Computed values

| formula | symmetry | system | theory | remark | volume [Å³ per atom] | lab value |
|---|---|---|---|---|---|---|
| Te$_2$SbAsI$_2$ | Pm | - | r²SCAN+D3(BJ) | - | 35.2 | - |
| double perovskite MgLa$_2$GeO$_6$ | - | +1% strain applied along the [11-20] axis | DFT (LDA) | - | 11.4 | - |
| In$_3$Ga$_3$NAs$_5$ | Pmm2 | - | DFT-HSE06 | - | 23.2 | - |
| MgLaNi$_2$Si$_2$ | P-3m1 | - | GAM | - | 16.5 | - |
| Pt3Al | Pm-3m | -0.8% biaxial strain in the (110) plane | r²SCAN-L | - | 14.9 | - |
| CdSc2SeTe3 | P1 | - | DFT-HSE06 | - | 35.7 | - |
| Ag$_2$HgSnS$_2$TeSe | P1 | - | DFT-HSE06 | - | 27.8 | - |
| TaRu$_3$Ge$_2$ | P4/mmm | +0.8% strain applied along the [001] axis | DFT-PBEsol | - | 14.1 | - |
| Al2SnS | I-42d | - | PET-MAD-S 1.6 (machine-learned potential) | - | 24.6 | - |
| Y$_3$AlN | Pm-3m | - | DFT-HSE06 | - | 21.6 | - |
| Al$_5$P$_2$As$_2$Sb | R3m | - | DFT-r2SCAN | - | 23.1 | - |
| FeCoNi$_2$ | P4/mmm | under biaxial strain of +2% in the (001) plane | OFR2 | - | 10.8 | - |
| CsNa$_2$Bi | Pmmn | -1% strain applied along the [010] axis | MACE-MPA-0 (machine-learned potential) | - | 41.4 | - |
| Ga7P2N4Sb | R3m | - | DFT-r2SCAN | - | 16.2 | - |
| SnGe$_2$C | R3m | under biaxial strain of -2% in the (0001) plane | PET-OMAD-S (machine-learned potential) | - | 18.5 | - |
| ScZrN$_2$ | P4/mmm | -0.5% strain applied along the [110] axis | optPBE-vdW | - | 11.8 | - |
| Rb$_2$PdF$_2$I$_2$ | Pmm2 | - | DFT-r2SCAN | - | 31.4 | - |
| Ca$_2$RhNiGe$_2$ | P-4m2 | - | r²SCAN+rVV10 | - | 19.4 | - |
| ordered Ga$_{0.375}$Al$_{0.625}$ | Cmmm | - | HISS+SOC | doubtful: it relaxed to a cell whose proportions differ from the given one's by over 8% | 16.5 | - |
| AuInSn$_2$ | P4/mmm | - | PET-OMat-S (machine-learned potential) | - | 25.1 | - |
| ScInCu$_2$O$_4$ | P-3m1 | 1:1 superlattice | PBEsol+U | - | 13.1 | - |
| CsCl-type VRu | - | under biaxial strain of +1.5% in the (110) plane | TM | - | 13.5 | unstrained VRu (Pm-3m): volume = 13.37 Å³/atom (diffraction) |
| magnesium orthosilicate (Mg$_2$SiO$_4$) | Cmc2$_1$ | - | SCAN+rVV10 | - | 8.6 | Mg2SiO4 (Pnma): volume = 10.37 Å³/atom (diffraction) |
| perovskite bismuth indate | Pna2$_1$ | - | DFT-HSE06 | - | 14.2 | volume = 13.99 Å³/atom (diffraction) |
| Ag$_3$AlGa$_2$S$_6$ | P31m | - | PET-OMat-S (machine-learned potential) | - | 19.3 | - |
| AgYPd2 | P4/mmm | - | r²SCAN+rVV10 | - | 18.2 | - |
| Cu$_3$Ni | P6$_3$/mmc | - | DFT-r2SCAN | - | 11.1 | - |
| Rb$_3$AsSe$_4$ | I-43m | - | DFT (LDA) | - | 31.6 | - |
| Ca$_2$Rh$_3$In | R-3m | - | DFT-HSE06 | - | 19.2 | - |
| Sc$_2$In$_2$AlN$_5$ | R3m | - | PET-OMAD-S+D3(BJ) (machine-learned potential) | - | 10.9 | - |
| Al2Se3 | Cc | - | DFT-r2SCAN | - | 25.4 | volume = 24.63 Å³/atom (diffraction) |
| FrInO$_2$ | I-42d | +2% strain applied along the [100] axis | PET-MAD-S 1.6 (machine-learned potential) | - | 21.9 | - |